Al₂AuGd (#63) | r2SCAN | density 8.65 g/cm³ | energy above competing phases 15 meV/atom | cohesive energy 4.35 eV/atom | states at Fermi level 0.24 per eV per atom
Ca₄LiMnO₁₂Ru₂ (#14) | r2SCAN+U (remark: the magnetic order is undecided) | largest atomic moment 2.55 μB | magnetisation 0.11 T | size of the spin polarisation at Fermi level 100 % | lead of parallel spins over the best other order -19 meV per magnetic atom
F₃LiMg (#148) | r2SCAN | bulk modulus 71 GPa
ZnMoO4 (P-43m) | HSE06 | calculated band gap 5.20 eV [measured: ZnMoO4 (wolframite, P2/c): band gap 3.22 eV]
Tm6In2B (Fm-3m) | PBEsol | volume 24.7 Å³ per atom
B₁₄Se₅ (#1) | r2SCAN+rVV10 | calculated band gap 0.52 eV
moschelite (mercury(I) iodide) | vdW-DF3-opt2 | volume 35.1 Å³ per atom [measured: volume 34.92 Å³/atom (150 K, diffraction)]
B₆Be₂N₆O (#166), without spin polarization | r2SCAN | shear modulus 210 GPa | Young's modulus 515 GPa